Calculated properties

GGA-PBE gives TiNbCSi (R3m, No. 160) a cell volume per atom of 13.7 Å3/atom.

non-SCC DFTB (tight binding) gives 24R-SiC (R3m) (at 3 GPa) a cell volume per atom of 10.4 Å3/atom. Experiment gives SiC (24-layer polytype, R3m) at ambient pressure a volume of 10.37 Å³/atom (diffraction).

SevenNet-0+D3(BJ) (machine-learned potential) gives CuSe₂O₅ (C2/c, No. 15) (under biaxial strain of +0.75% in the (010) plane) (remark: not the ground state) a cell volume per atom of 13.6 Å3/atom. In experiments on unstrained CuSe2O5 (C2/c), the volume is 13.97 Å³/atom (292 K, diffraction).

GGA-PBEsol gives ferroelectric LiTaO₃ (-1.6% [0001] uniaxial strain) a cell volume per atom of 10.4 Å3/atom. In the lab, unstrained LiTaO3 (R3c) shows a volume of 10.56 Å³/atom (diffraction).